Calculated properties

* CdI2, two-dimensional structure, both in-plane lattice constants changed by +0.8%: HSE06 calculated bandgap 3.56 eV
* Zn2PI, sheet: PBE calculated bandgap 1.41 eV
* ordered Mg0.75Cd0.25O in No. 8: PBEsol calculated bandgap 1.35 eV
* Fe2KS6 in No. 227, lattice fixed to that of KOs2S6: PW91 calculated bandgap 0.00 eV
* In4GaAlP6 in Cm, +1.12% shear strain between [001] and [010]: PBE+D3(BJ) calculated bandgap 1.01 eV
* PbTe in No. 194: LDA calculated bandgap 0.94 eV [observed: PbTe (rock salt, Fm-3m): band gap 0.19 eV (4 K, earlier experiment)]
* ReMoS3Se in No. 25, +1.6% strain along [010], no Poisson relaxation: rev-vdW-DF2 calculated bandgap 0.00 eV
* Nb5N6 in P63/mcm, +2% biaxial strain in the (11-20) plane, other dimensions held: PBE calculated bandgap 0.00 eV
* Pt3Fe in Cmmm, +3% biaxial strain in the (001) plane: PBE calculated bandgap 0.00 eV
* cubic perovskite KNiF3 in Pm-3m, +1.5% biaxial strain in the (001) plane: PBE calculated bandgap 1.47 eV [observed: unstrained KNiF3 (cubic perovskite, Pm-3m): band gap 6.2 eV (approximate value)]
* SnPbSTe in No. 160: HSE06@PBE calculated bandgap 0.19 eV
* ordered InTe0.125S0.125Se0.75 in No. 160: PBE+D3 calculated bandgap 0.33 eV
* zinc-blende ZnSe: GW (G0W0 from PBE) calculated bandgap 2.09 eV [observed: band gap 2.67 eV (cubic, 300 K)]
* gray tin (Sn), at a pressure of 1 GPa: PBE calculated bandgap 0.00 eV [observed: Sn (α, Fd-3m) at ambient pressure: band gap 0.0 eV (0 K)]
* In2PAs in P3m1: HSE06 calculated bandgap 0.63 eV
* NbTaTiC3 in No. 164, P-3m1-type order, 33% pairs of dissimilar atoms: rev-vdW-DF2 calculated bandgap 0.00 eV